Au₂InBi (space group #123) (uniaxially strained by -2.25% along [100]) was studied in rMGGAC (remark: doubtful: the run may have ended in a false, metastable or unconverged electronic or spin state), where its density of states within about 0.2 eV of the Fermi level equals 0.423 states/eV per atom and its mean Fermi velocity equals 10.01 10⁵ m/s. Within PBEsol, GeSc₂S₄ (space group #67) (remark: doubtful: it relaxed to a cell whose proportions differ from the given one's by over 8%) is found to have a hole mass (harmonic mean over directions) of 0.298 m_e and an energy relative to the I-4m2 order of 5.607 meV/atom. tetragonal calcium titanium trioxide perovskite (uniaxially strained by +1.5% along [110]) was studied in SOGGA11, where its calculated band gap equals 2.25 eV. In the lab, unstrained CaTiO3 (orthorhombic perovskite, Pnma) shows a band gap of 3.5 eV. Nb₂Au (space group #140) was studied in N12-SX, where its density of states within about 0.2 eV of the Fermi level equals 0.550 states/eV per atom. UIr₂Si₂ (space group #129) was studied in PBEsol (remark: not the ground state), where its net moment equals 0.21 μB/atom. CaLaPTe (space group #160) was studied in SG4, where its elastic Debye temperature equals 279.8 K. Within r2SCAN, CaPd4O8 (space group R-3m) (-1.5% biaxial strain in the (0001) plane) is found to have a strain normal to the (0001) plane of 1.745 %. Ge₃Si₂C (space group #8) (at a pressure of 6 GPa) was studied in GFN1-xTB (tight binding), where its density of states within about 0.2 eV of the Fermi level equals 0.049 states/eV per atom. Mn₂PtPdNi₂ (space group #123) was studied in PBEsol, where its density of states within about 0.2 eV of the Fermi level equals 1.040 states/eV per atom, its spin polarisation near the Fermi level equals -20.19 %, its largest spin moment on one atom equals 3.567 μB and its orbital moment of the most magnetic element equals 0.007 μB. Within HSE06+D3, C₁₀H₁₀Br₄N₂Pt (space group #12) is found to have a calculated band gap of 1.76 eV. Ce₂AgAuSi₂ (space group #156) (uniaxially strained by -3% along [11̄00]) was studied in PBEsol, where its spin polarisation near the Fermi level equals 71.97 %, its largest spin moment on one atom equals 0.721 μB, its energy relative to the unstrained cell equals 7.784 meV/atom and its uniaxial stress, positive in tension equals -3.866 GPa. Within r2SCAN, discandium trisulfide (space group #70) (at a pressure of 1.5 GPa) is found to have a volume of 20.9 Å³/atom. guanajuatite (dibismuth triselenide) (shear strain of +2.25% between the [010] and [001] directions) was studied in r²SCAN+D4, where its calculated band gap equals 1.26 eV. As measured, unstrained Bi2Se3 (tetradymite, R-3m) has a band gap of 0.27 eV (298 K). ytterbium orthotantalate (space group #141) was studied in PBEsol, where its volume equals 13.9 Å³/atom. Experiment gives YbTaO4 (P2/c) a volume of 11.96 Å³/atom (diffraction). Co4PtCu (space group P-6) was studied in r2SCAN, where its lowest optical phonon at the zone centre (negative if imaginary) equals 125.4 cm⁻¹. BaSrCo₄P₈ (space group #123) (at a pressure of 6 GPa) was studied in r2SCAN, where its lattice constant a equals 6.477 Å, its lattice constant c equals 5.342 Å, its density equals 5.249 g/cm³, its mean distance to the nearest neighbour equals 2.271 Å, its shortest distance from P to its first shell of neighbours equals 2.130 Å and its longest distance from P to its first shell of neighbours equals 2.230 Å.